First-principles data

Zn2GeS4 (space group I-4); r2SCAN; ΔH_f: -0.71 eV/atom
Ag2BeSnSe4 (space group I-4); HSE06; ΔH_f: -0.48 eV/atom
sodium selenide (Na2Se2) (space group P6_3/mmc); r2SCAN; ΔH_f: -1.00 eV/atom; vs lab value: formation enthalpy -193.9 kJ/mol for NaSe (reaction calorimetry in liquid ammonia)
NiPd6Ga2 (space group Fmmm); r2SCAN; ΔH_f: -0.42 eV/atom
cesium magnesium palladium fluoride (CsMgPdF5) (space group Imma); PBE0; ΔH_f: -2.70 eV/atom
NaCaSiO3(OH) (space group P2_1); r2SCAN; ΔH_f: -2.63 eV/atom
HoNi2B (space group Pnma); r2SCAN+rVV10; ΔH_f: -0.41 eV/atom
Ba3InRu2O9 (space group P63/mmc); r2SCAN; ΔH_f: -2.16 eV/atom
Zr2BN (space group Cmcm); r2SCAN; ΔH_f: -1.37 eV/atom
Hf3BN2 (space group Cmcm); r2SCAN; ΔH_f: -1.53 eV/atom
NdHfSbO6 (space group P312); HSE06; ΔH_f: -2.77 eV/atom
chromium sulfide (Cr2S3) (space group P-31c); r2SCAN; ΔH_f: -1.04 eV/atom; vs lab value: Cr2S3 (phase not stated): formation enthalpy -110 kcal/mol (298 K)
Hf4PdCu intermetallic (space group P4/mmm); r2SCAN; ΔH_f: -0.33 eV/atom
barium oxide (Ba4O3) (space group R-3m); r2SCAN+rVV10; ΔH_f: -2.38 eV/atom
W3P (space group I-42m); r2SCAN; ΔH_f: -0.11 eV/atom
Tl2Re3S6 (space group C2/c); r2SCAN+rVV10; ΔH_f: -0.62 eV/atom
CdSnGeAsP (space group P1); r2SCAN+rVV10; ΔH_f: -0.06 eV/atom
BaPt2 intermetallic (space group Fd-3m); r2SCAN; ΔH_f: -0.86 eV/atom
YPd2Au4 (space group I4/mmm); r2SCAN; ΔH_f: -0.50 eV/atom
zinc gold gallium sulfide (ZnAuGaS3) (space group Cm); r2SCAN+rVV10; ΔH_f: -0.59 eV/atom
Pd3InSn intermetallic (space group Cmcm); r2SCAN; ΔH_f: -0.49 eV/atom
GeSe2 (space group I-42d); HSE06; ΔH_f: -0.31 eV/atom; vs lab value: GeSe2 (phase not stated): formation enthalpy -90 kJ/mol (298 K)
Y5Cd4Al (space group P4/mmm); r2SCAN; ΔH_f: -0.41 eV/atom
HgB4O7 (space group Pmn21); HSE06; ΔH_f: -2.10 eV/atom
C4H6N10 (space group P2_1/c); HSE06; ΔH_f: -0.03 eV/atom
As2Se3 (space group R-3m); HSE06+D3; ΔH_f: -0.10 eV/atom; vs lab value: As2Se3 (phase not stated): formation enthalpy -102.51 kJ/mol, or -0.21249 eV/atom (single crystal, 298.15 K)
B2 ScCu; r2SCAN; ΔH_f: -0.27 eV/atom
La5Zn2 (space group C2/c), no spin; r2SCAN; ΔH_f: -0.18 eV/atom
tausonite (SrTiO3); HSE06; ΔH_f: -3.27 eV/atom; vs lab value: formation enthalpy -400.9 kcal/mol, or -3.477 eV/atom (298 K)
NaZn2InTe4 (space group I-4); HSEsol; ΔH_f: -0.59 eV/atom
yttrium gallium silicide (Y6GaSi2) (space group P-62m); PBEsol; ΔH_f: -0.54 eV/atom
scandium indium telluride (ScInTe3) (space group R3m); HSE06; ΔH_f: -0.93 eV/atom